Calculated properties

crystal & symmetry & case & theory & remark & result & lab value \\
\hline
wurtzite magnesium telluride & P6$_{3}$mc, hexagonal & - & LDA & - & mean electron mass 0.16 electron masses & - \\
monoclinic Al$_{2}$Ti$_{2}$O$_{7}$ & C2/c, monoclinic & +2.25% uniaxial strain parallel to [001] & r2SCAN & doubtful & hole mass (harmonic mean over directions) 2.663 m_e & - \\
Sr2Au2InGa5 & C2 & - & r2SCAN & - & calculated band gap 0.00 eV & - \\
orthorhombic Cu$_{2}$CdSiSe$_{2}$Te$_{2}$ & Fmm2, orthorhombic & under biaxial strain of -2.25% in the (100) plane & LDA & - & calculated smallest direct gap 0.146 eV & - \\
TiNi2Pt & P4/mmm & - & r²SCAN-L & doubtful: it includes the strain energy of another functional's geometry & energy of formation -0.62 eV per atom & - \\
delta-GaSe & P63mc & +1.2% shear strain between [11-20] and [0001] & HSE06+D3 & - & calculated band gap 1.92 eV & GaSe (P63mc): band gap = 3.5 eV (film, 1 layer, 77 K, scanning tunnelling spectroscopy) \\
trigonal SrScNi$_{2}$Ga$_{2}$ & P$\bar{3}$m1, trigonal & - & HSE06 & - & lowest optical phonon at the zone centre (negative if imaginary) 81.88 cm⁻¹ & - \\
cubic TaGe & F$\bar{4}$3m, cubic & - & RPA@r²SCAN & - & energy of formation 1.08 eV per atom & - \\
TiZr3S4Se4 & P3m1 & +1% uniaxial strain along [1-100] & HSE06+D3 & - & mean transverse strain -0.169 % & - \\
trigonal Ir$_{2}$Co$_{5}$Ni$_{3}$ & P3m1, trigonal & - & r2SCAN & - & density 12.12 g/cm³; mean distance to the nearest neighbour 2.481 Å; lattice constant a 2.580 Å; lattice constant c 20.32 Å; mean distance from the Ir site to its 12 nearest neighbours 2.596 Å & - \\
rhombohedral GaBAs$_{2}$ & R3m, rhombohedral & with the lattice vectors of InBAs$_{2}$ & HSE06 & - & calculated smallest direct gap 0.682 eV & - \\
tetragonal NaLiCrO$_{4}$ & I$\bar{4}$, tetragonal & - & LAK & doubtful & hole mass (harmonic mean over directions) 8.181 m_e & - \\